crystal  space group  case  lab value  theory  computed bandgap [eV]
D022 TiAl3  I4/mmm  +0.8% uniaxial strain along [001]  unstrained TiAl3 (phase not stated): band gap = 0 eV (metallic, no gap)  PBEsol  0.00
hcp Sc  P63/mmc  at 2 GPa  Sc (P63/mmc) at ambient pressure: band gap = 0 eV (a metal, no gap)  r2SCAN  0.00
Pt2Si  I4/mmm  +1.5% biaxial strain in the (001) plane  -  PW91  0.00
zinc-blende Si₀.₅Ge₀.₅  F4̄3m  -1.5% biaxial (001) strain at constant perpendicular cell length  Si0.5Ge0.5 (alloy, amorphous): optical gap = 1.45 eV (film, hydrogenated a-Si,Ge:H, about 50 at.% Ge, glow discharge, Tauc plot)  PBE0  1.62
boron nitride (BN)  F4̄3m  -  band gap = 6.4 eV (cubic)  HSEsol  5.70
Nowotny–Juza lithium zinc phosphide  -  -  band gap = 2.04 eV (optical measurement at room temperature)  HSE06@PBE  1.91
calcium carbodiimide (CaCN₂)  R3̄m  -  -  PBE0@PBE  5.60
caesium auride (CsAu)  Pm3̄m  +2.4% biaxial (110) strain at constant perpendicular cell length  unstrained CsAu (Pm-3m): optical gap = 2.6 eV (optical absorption)  HSE06@PBE  1.06
trigonal trimagnesium diantimonide  -  at 4 gigapascals  Mg3Sb2 (hexagonal, P-3m1) at ambient pressure: band gap = 0.82 eV  HSE06@PBE  0.52
B1 magnesia  -  at 3 gigapascals  MgO (rock-salt, Fm-3m) at ambient pressure: band gap = 8.0 eV (approximate value)  GW (G0W0 from PBEsol)  7.40
antiperovskite Ca₃NSb  -  -  -  vdW-DF-cx  0.39
lead difluoride (PbF₂)  Fm3̄m  -  band gap = 5.0 eV (CaF2 type, approximate)  RPBE  4.46